DFT results

Compound	Space group	System	Method	Remark	Result	expt.
Mg3CdO4	C2/m	-	PBEsol	without LO-TO splitting	highest-frequency Γ mode without LO–TO splitting 549 cm-1	-
V3B4	Immm	+2% uniaxial strain along [100]	AM05	-	average DOS within approximately ±0.2 eV of the Fermi level 0.413 states/eV per atom	-
Hg5S2SeTe2	C2/m	-	PBEsol	-	atomic volume 23.6 A^3/atom	-
tetragonal CaPt3Zr2	P4/mmm	-	MACE-MPA-0 (machine-learned potential)	-	lowest Γ-point phonon frequency excluding acoustic modes (imaginary reported as negative) 45.61 cm-1	-
tetragonal GaSiTi4	I422	-	r²SCAN	-	average DOS within approximately ±0.2 eV of the Fermi level 0.756 states/eV per atom	-
monoclinic AlHg2	P21/m	-	PET-OMAD-S (machine-learned potential)	without LO-TO splitting	highest-frequency Γ mode without LO–TO splitting 232 cm-1	-
orthorhombic copper germanium telluride (Cu2GeTe3)	Imm2	(010) in-plane biaxial strain of -1%	r²SCAN	-	unit cell dimension a 4.245 angstrom; lattice parameter b 12.74 angstrom; c-axis lattice parameter 5.873 angstrom; crystal density 6.092 g/cc; mean NN distance 2.554 angstrom; shortest Cu–X distance (X in the first shell) 2.539 angstrom	Cu2GeTe3 (Imm2): a = 4.212 Å (X-ray powder diffraction, on the paper's own axes); unstrained Cu2GeTe3 (phase not stated): density 5.92 g/cm³
trigonal F6NiRbSb	P3	-	PBEsol	-	atomic volume 17.4 A^3/atom	-
Cu	R-3m	-	LDA	-	atomic volume 11.0 A^3/atom	Cu (Fm-3m): volume 11.81 Å³/atom (diffraction)
monoclinic Au2Cu3Sn	C2/m	(010) in-plane biaxial strain of -3%	PET-OMAD-S (machine-learned potential)	-	lowest Γ-point phonon frequency excluding acoustic modes (imaginary reported as negative) 67.95 cm-1	-
triclinic scandium dioxide (ScO2)	P-1	+2% [001] uniaxial strain	PBEsol	without LO-TO splitting	highest-frequency Γ mode without LO–TO splitting 1046 cm-1	-
NdPt2	Fd-3m	-	r²SCAN	-	enthalpy of formation -1.10 eV per atom	formation enthalpy -1.015 eV/atom (powder, direct synthesis calorimetry)